{"compound": "CsCl-type CsI", "space_group": "Pm-3m", "experimental value": "highest zone-centre phonon 63.71 cm⁻¹ (measured phonon dispersion)", "method": "LAK", "remark": "without LO-TO splitting", "highest zone-center phonon [cm⁻¹]": 61}
{"compound": "orthorhombic O8Ru3", "space_group": "Cmmm", "method": "MACE-MPA-0 (machine-learned potential)", "remark": "without LO-TO splitting", "highest zone-center phonon [cm⁻¹]": 740}
{"compound": "L12 Ni3Si", "method": "SevenNet-l3i5 (machine-learned potential)", "remark": "without LO-TO splitting", "highest zone-center phonon [cm⁻¹]": 307}
{"compound": "Sn2SSe", "space_group": "Pmn21", "system": "at 4 GPa", "method": "r2SCAN+rVV10", "remark": "without LO-TO splitting", "highest zone-center phonon [cm⁻¹]": 268}